Computed values

tetragonal Mg2AgInSe4 (space group #121); DFT-HSE06; volume 27.3 Å³ per atom
rhombohedral LiRuBi2O6 (space group #146); r²SCAN+SOC (remark: not the ground state); net moment 0.30 μB per atom
monoclinic Ba2CaPbTe4 (space group #10); DFT-r2SCAN; lowest optical phonon at the zone centre (negative if imaginary) 38.19 cm⁻¹; mean electronic relative permittivity 7.066; long-wavelength refractive index (mean over directions) 2.658
Ruddlesden–Popper K2SrTa2O7, at a pressure of 6 GPa; r²SCAN+SOC; volume 13.7 Å³ per atom [experiment: K2SrTa2O7 (I4/mmm) at ambient pressure: volume = 14.42 Å³/atom (diffraction)]